Simulation summary

TlSe-type InGaSe2 by r2SCAN+rVV10, from the Fermi surface => mean plasma energy ħω_p 0.44 eV
DyMgAl in P-62m by DFT-r2SCAN => calculated density 5.03 g/cm3, E_hull (compound itself excluded from the hull) -7 meV atom⁻¹, Fermi-level density of states 0.16 per eV per atom
CdAl4As4S in R3m, No. 160 by DFT-r2SCAN => cell volume per atom 23.2 Å³ per atom
YInN2 in Pmma, No. 51, (100) face by DFT-r2SCAN => surface energy γ 0.85 J/m^2
SnTe5 in P2/m, No. 10, (102) face by r2SCAN+rVV10 (remark: perhaps lowered by a distortion) => surface energy γ 0.30 J/m^2
SrBiVO5 in P-1, No. 2 by DFT-r2SCAN => low-frequency dielectric constant 13.9
Hf3BeN in Cmcm by DFT-r2SCAN => cell volume per atom 15.4 Å³ per atom
Y4Te3Se2S2 in C2/m, No. 12 by r2SCAN+rVV10, harmonic => frequency of the lowest-lying optic mode at the Brillouin-zone centre (r²SCAN, imaginary taken as negative) 8 cm⁻¹, max. phonon frequency at q = 0 (r2SCAN, without NAC) 310 cm⁻¹, r2SCAN minimum phonon frequency ω_min over cell-doubling modes (< 0 if imaginary) -8 cm⁻¹, r2SCAN imaginary soft-mode frequency (most negative value, 0 if none) -8 cm⁻¹, maximum phonon frequency (r2SCAN) 316 cm⁻¹
zinc-blende GeSi by r2SCAN+rVV10 => shear modulus of elasticity 64 GPa, elastic modulus 154 GPa
SbSe2 in Cmc21, No. 36 by strained cells' levels (r2SCAN, without spin-orbit coupling) => DP constant for holes 1.8 eV
ZrSe3 in P21/m, temperature: 300 by r2SCAN+rVV10 => lattice thermal conductivity κL in the c direction at 300 K from the phonon BTE with the r2SCAN functional 0.98 W/mK; vs lab value: thermal conductivity = 5.4 W/(m K) (polycrystal, 82% dense, 300 K, PPMS)
Li7Nb8O24 in P1 by DFT-r2SCAN => calculated density 4.59 g/cm3, E_hull (compound itself excluded from the hull) 41 meV atom⁻¹, cohesive energy per atom 6.08 eV per atom
Mg8Ru in I4/mmm, No. 139 by DFT-r2SCAN => formation enthalpy 0.01 eV per atom
Co2MnGe in Fm-3m, No. 225 by r2SCAN+DMFT at 600 K with a fixed double counting, paramagnetic, from the conductivity under 0.5 eV => plasma energy from the DMFT conductivity integrated up to 0.5 eV 3.31 eV
BaGa2As2 in P2/m by DFT-r2SCAN => maximum directional lattice thermal conductivity at 300 K from the Boltzmann transport equation with r2SCAN 3.94 W/mK
ZnNiP4O12 in C2/c, No. 15 by r2SCAN+U => cell volume per atom 11.7 Å³ per atom; vs lab value: volume = 11.65 Å³/atom (diffraction)
MgSb2 in C2/m, No. 12 by r2SCAN+rVV10 => formation enthalpy -0.06 eV per atom
HfTa5Mo6 in Immm, No. 71 by r2SCAN+rVV10 => cell volume per atom 16.7 Å³ per atom
ZnHfN2 in P3m1, No. 156 by G0W0@r2SCAN (with r2SCAN's spin-orbit coupling added) => calculated Eg^dir (G0W0+SOC) 3.67 eV, calculated offset of the smallest direct gap above the band gap in G0W0 with SOC 0.35 eV
In2Si2O7 in C2/m by HSE06 with spin-orbit coupling where it matters, at 300 K => density of states effective mass for electrons mde with the HSE06 hybrid functional 0.39 m_e
Cs6SiS4 in P63mc, No. 186 by r2SCAN+rVV10 => cell volume per atom 38.0 Å³ per atom
Sc5Si2Te2 in Cmcm, No. 63 by r2SCAN, quasi-harmonic to first order => αV/3 at 300 K (r2SCAN) 13.2 ppm/K, mean linear CTE (300–1000 K, r2SCAN) 14.1 ppm/K, mode-averaged Grüneisen parameter at 300 K calculated with the r²SCAN functional 1.41, thermal pressure coefficient αK_T at 300 K calculated with r²SCAN 2.44 MPa/K
SrZr3N4 in R-3m, No. 166 by G0W0@r2SCAN => τe at 2 eV (G₀W₀) 5.3 fs, inelastic mean free path of electrons at 2 eV from one-shot GW 3.4 nm, inelastic mean free path of electrons at 5 eV from one-shot GW 0.8 nm, hot-hole lifetime at 2 eV (G0W0) 9.8 fs, inelastic mean free path (IMFP) of 2 eV holes from G₀W₀ 3.7 nm
MnAl3 in Pm-3m, No. 221 by DFT-r2SCAN => magnetic moment 0.00 μB/atom
sodium zinc orthosilicate in Pc, No. 7 by AMSET (on r2SCAN's bands) => μe in the photodiode 45.6 cm² V⁻¹ s⁻¹, hole mobility in the photodiode 1.4 cm² V⁻¹ s⁻¹
Ca4ZrTi3Ge4O20 in P-1 by DFT-r2SCAN => calculated electronic band gap 3.42 eV
Sc4Co3Ru in P4/mmm, No. 123 by r2SCAN, for the best-conducting or the mean polarisation (remark: above a zero of ε1 at 0.56 eV that is too damped to count) => ħω_p of the lowest plasmon (most conductive polarisation or polarisation average) 12.83 eV
Na3Fe(PO4)2 in C2/c by r2SCAN+U => cell volume per atom 11.3 Å³ per atom
C3H8ON2F in P1, No. 1 by the Bethe-Salpeter equation (on r2SCAN's bands) => Eb^BSE (lowest singlet exciton) 3.590 eV, exciton singlet–triplet splitting 396.6 meV, oscillator strength f of the lowest-energy bright exciton, maximized over light polarization 2.6 per nm³, total oscillator strength of the lowest bright exciton 0.86 per nm³, energy of the first non-dark singlet exciton relative to the lowest singlet 419 meV, energy separation from S1 to the first bright excitonic state 1911 meV
In4SnTe7 in Pmn21 by derived from AMSET without the carriers' screening of phonons (r2SCAN's bands fitted to HSE06's, with spin-orbit coupling), and from the phonons' Boltzmann equation (r2SCAN+rVV10) => peak n-type ZT at 300 K with the calculated lattice thermal conductivity 0.179
Dy3CrO6 in R-3, No. 148 by DFT-r2SCAN => phonon mean free path at 50% cumulative lattice thermal conductivity at 300 K (BTE, r2SCAN) 160.3 nm, r2SCAN BTE 4ph share of heat-carrying phonon scattering at T = 300 K 2.1 %
Sm2TcAl3 in P63/mmc, No. 194 by isotropic Eliashberg theory in r2SCAN => superconducting transition temperature from isotropic Eliashberg theory 0.0 K